Calculated properties

When Nd₅CuBi₃ (P6₃/mcm, #193) is calculated with r2SCAN+rVV10 (remark: 4f moments left out; the magnetic order is undecided), the maximum local magnetic moment is 0.08 μB, the volume magnetization μ_0M is 0.04 T, the magnitude of the spin polarisation P at the Fermi energy is 6 % and the magnetic energy difference ΔE = E_other − E_FM (lowest-energy other order) is 2 meV per magnetic atom.
When Tb₂Co₃Ge₅ (Ibam, #72) is calculated with DFT (PBEsol) (remark: 4f moments left out; the magnetic order is undecided), the maximum local magnetic moment is 0.46 μB, the volume magnetization μ_0M is 0.04 T, the magnitude of the spin polarisation P at the Fermi energy is 6 % and the magnetic energy difference ΔE = E_other − E_FM (lowest-energy other order) is 1 meV per magnetic atom.
When LaNiOs (Imma, #74) is calculated with r2SCAN meta-GGA (remark: the magnetic order is undecided), the maximum local magnetic moment is 0.11 μB, the volume magnetization μ_0M is 0.02 T, the magnitude of the spin polarisation P at the Fermi energy is 13 % and the magnetic energy difference ΔE = E_other − E_FM (lowest-energy other order) is 1 meV per magnetic atom.
When V₁₂CoGa₃ (Pmmm, #47) is calculated with r2SCAN meta-GGA, the maximum local magnetic moment is 0.61 μB, the volume magnetization μ_0M is 0.00 T, the magnitude of the spin polarisation P at the Fermi energy is 0.00 % and the magnetic energy difference ΔE = E_other − E_FM (lowest-energy other order) is -5 meV per magnetic atom.
We ran r2SCAN meta-GGA on Fe4Zn9 (I-43m) and found that its maximum local magnetic moment is 2.92 μB, its volume magnetization μ_0M is 0.69 T, its magnitude of the spin polarisation P at the Fermi energy is 8 % and its magnetic energy difference ΔE = E_other − E_FM (lowest-energy other order) is 7 meV per magnetic atom.
We ran r2SCAN meta-GGA on Fe₅Co (P3̄m1, #164) and found that its maximum local magnetic moment is 2.86 μB, its volume magnetization μ_0M is 2.53 T, its magnitude of the spin polarisation P at the Fermi energy is 61 % and its magnetic energy difference ΔE = E_other − E_FM (lowest-energy other order) is 238 meV per magnetic atom.
When FeCo6 (C2/m) is calculated with r2SCAN meta-GGA, the maximum local magnetic moment is 2.96 μB, the volume magnetization μ_0M is 2.15 T, the magnitude of the spin polarisation P at the Fermi energy is 69 % and the magnetic energy difference ΔE = E_other − E_FM (lowest-energy other order) is 174 meV per magnetic atom.
When ZrVAs (Pnma, #62) is calculated with r2SCAN meta-GGA, the maximum local magnetic moment is 1.12 μB, the volume magnetization μ_0M is 0.00 T, the magnitude of the spin polarisation P at the Fermi energy is 0.00 % and the magnetic energy difference ΔE = E_other − E_FM (lowest-energy other order) is -18 meV per magnetic atom.
We ran r2SCAN meta-GGA on Fe₅Co₆Ga (Immm, #71) and found that its maximum local magnetic moment is 3.09 μB, its volume magnetization μ_0M is 2.10 T, its magnitude of the spin polarisation P at the Fermi energy is 56 % and its magnetic energy difference ΔE = E_other − E_FM (lowest-energy other order) is 198 meV per magnetic atom.
We ran r2SCAN meta-GGA on AlTa₄Te₈ (F4̄3m, #216) (remark: the magnetic order is undecided) and found that its maximum local magnetic moment is 0.11 μB, its volume magnetization μ_0M is 0.02 T, its magnitude of the spin polarisation P at the Fermi energy is 43 % and its magnetic energy difference ΔE = E_other − E_FM (lowest-energy other order) is 2 meV per magnetic atom.
We ran r2SCAN meta-GGA on Sr2Mn3O8 (C2/m) and found that its maximum local magnetic moment is 2.51 μB, its volume magnetization μ_0M is 0.00 T and its magnetic energy difference ΔE = E_other − E_FM (lowest-energy other order) is -18 meV per magnetic atom.
We ran r2SCAN meta-GGA on K₂MnCr₂Se₆ (C2/m, #12) (remark: the magnetic order is undecided) and found that its maximum local magnetic moment is 3.40 μB, its volume magnetization μ_0M is 0.38 T and its magnetic energy difference ΔE = E_other − E_FM (lowest-energy other order) is 0.0 meV per magnetic atom.
When LiMnCl₃ (C2/m, #12) is calculated with r2SCAN+U+rVV10, the maximum local magnetic moment is 4.49 μB, the volume magnetization μ_0M is 0.00 T and the magnetic energy difference ΔE = E_other − E_FM (lowest-energy other order) is -1 meV per magnetic atom.
We ran r2SCAN meta-GGA on Sr₄In₃Ge (Pmm2, #25) and found that its maximum local magnetic moment is 0.10 μB, its volume magnetization μ_0M is 0.00 T, its magnitude of the spin polarisation P at the Fermi energy is 0.00 % and its magnetic energy difference ΔE = E_other − E_FM (lowest-energy other order) is -24 meV per magnetic atom.
We ran r2SCAN meta-GGA on Y₃Th (P6₃/mmc, #194) (remark: the magnetic order is undecided) and found that its maximum local magnetic moment is 0.26 μB, its volume magnetization μ_0M is 0.10 T, its magnitude of the spin polarisation P at the Fermi energy is 4 % and its magnetic energy difference ΔE = E_other − E_FM (lowest-energy other order) is 1 meV per magnetic atom.
We ran r2SCAN+U on Cu₃MgFe₂O₈ (R3̄m, #166) and found that its maximum local magnetic moment is 3.71 μB, its volume magnetization μ_0M is 0.41 T, its magnitude of the spin polarisation P at the Fermi energy is 100 % and its magnetic energy difference ΔE = E_other − E_FM (lowest-energy other order) is -180 meV per magnetic atom.
When VO2(M1) (P21/c) is calculated with r2SCAN meta-GGA, the maximum local magnetic moment is 0.86 μB, the volume magnetization μ_0M is 0.40 T and the magnitude of the spin polarisation P at the Fermi energy is 100 %.
We ran r2SCAN meta-GGA on TmMn6Si6 (P6/mmm) (remark: 4f moments left out) and found that its maximum local magnetic moment is 2.23 μB, its volume magnetization μ_0M is 0.00 T, its magnitude of the spin polarisation P at the Fermi energy is 0.00 % and its magnetic energy difference ΔE = E_other − E_FM (lowest-energy other order) is -15 meV per magnetic atom.
When MnCoP₂ (Pmc2₁, #26) is calculated with r2SCAN meta-GGA, the maximum local magnetic moment is 1.79 μB, the volume magnetization μ_0M is 0.00 T, the magnitude of the spin polarisation P at the Fermi energy is 0.00 % and the magnetic energy difference ΔE = E_other − E_FM (lowest-energy other order) is -6 meV per magnetic atom.
We ran r2SCAN+U on Cu4MnTe4 (C2/m) and found that its maximum local magnetic moment is 4.51 μB, its volume magnetization μ_0M is 0.24 T, its magnitude of the spin polarisation P at the Fermi energy is 15 % and its magnetic energy difference ΔE = E_other − E_FM (lowest-energy other order) is 6 meV per magnetic atom.
When BiNiO(AsO₄) (P1̄, #2) is calculated with r2SCAN+U, the maximum local magnetic moment is 1.71 μB, the volume magnetization μ_0M is 0.00 T and the magnetic energy difference ΔE = E_other − E_FM (lowest-energy other order) is -4 meV per magnetic atom.
When crednerite (CuMnO₂) is calculated with r2SCAN meta-GGA, the maximum local magnetic moment is 3.26 μB, the volume magnetization μ_0M is 0.00 T and the magnetic energy difference ΔE = E_other − E_FM (lowest-energy other order) is -49 meV per magnetic atom. Experiment gives it an ordered moment of 3.03 μB (for Mn, 4 K, neutron powder diffraction).
We ran r2SCAN meta-GGA on AgPtF6 (P-1) and found that its maximum local magnetic moment is 0.49 μB, its volume magnetization μ_0M is 0.11 T and its magnetic energy difference ΔE = E_other − E_FM (lowest-energy other order) is 2 meV per magnetic atom.
When Gd₃CuO₆ (Ia3̄, #206) is calculated with r2SCAN+U, the maximum local magnetic moment is 6.83 μB, the volume magnetization μ_0M is 1.55 T and the magnetic energy difference ΔE = E_other − E_FM (lowest-energy other order) is -31 meV per magnetic atom.
We ran r2SCAN meta-GGA on Ta₂Fe₃Ga (P6₃/mmc, #194) and found that its maximum local magnetic moment is 2.24 μB, its volume magnetization μ_0M is 0.00 T, its magnitude of the spin polarisation P at the Fermi energy is 0.00 % and its magnetic energy difference ΔE = E_other − E_FM (lowest-energy other order) is -21 meV per magnetic atom.
We ran r2SCAN meta-GGA on Sr3CaIrO6 (R-3c) (remark: the magnetic order is undecided) and found that its maximum local magnetic moment is 0.47 μB, its volume magnetization μ_0M is 0.07 T and its magnetic energy difference ΔE = E_other − E_FM (lowest-energy other order) is 3 meV per magnetic atom.
We ran r2SCAN meta-GGA on Fe5CoGa2 (P-4m2) and found that its maximum local magnetic moment is 2.74 μB, its volume magnetization μ_0M is 1.72 T, its magnitude of the spin polarisation P at the Fermi energy is 48 % and its magnetic energy difference ΔE = E_other − E_FM (lowest-energy other order) is 89 meV per magnetic atom.
We ran r2SCAN meta-GGA on Nd₅Ga₂ (C2/c, #15) (remark: 4f moments left out) and found that its maximum local magnetic moment is 0.22 μB, its volume magnetization μ_0M is 0.16 T, its magnitude of the spin polarisation P at the Fermi energy is 33 % and its magnetic energy difference ΔE = E_other − E_FM (lowest-energy other order) is 8 meV per magnetic atom.
We ran r2SCAN meta-GGA on GdIrGe (Pnma, #62) and found that its maximum local magnetic moment is 7.07 μB, its volume magnetization μ_0M is 0.00 T, its magnitude of the spin polarisation P at the Fermi energy is 0.00 % and its magnetic energy difference ΔE = E_other − E_FM (lowest-energy other order) is -6 meV per magnetic atom.
When BaSm₂CoO₅ (Immm, #71) is calculated with r2SCAN+U (remark: 4f moments left out), the maximum local magnetic moment is 2.46 μB, the volume magnetization μ_0M is 0.00 T and the magnetic energy difference ΔE = E_other − E_FM (lowest-energy other order) is -54 meV per magnetic atom.
We ran r2SCAN+U on copper(II) pyroarsenate (C2/m, #12) and found that its maximum local magnetic moment is 0.74 μB, its volume magnetization μ_0M is 0.00 T and its magnetic energy difference ΔE = E_other − E_FM (lowest-energy other order) is -13 meV per magnetic atom.
When Y₁₂Co₆Bi (Im3̄, #204) is calculated with r2SCAN meta-GGA, the maximum local magnetic moment is 0.95 μB, the volume magnetization μ_0M is 0.03 T, the magnitude of the spin polarisation P at the Fermi energy is 61 % and the magnetic energy difference ΔE = E_other − E_FM (lowest-energy other order) is 7 meV per magnetic atom.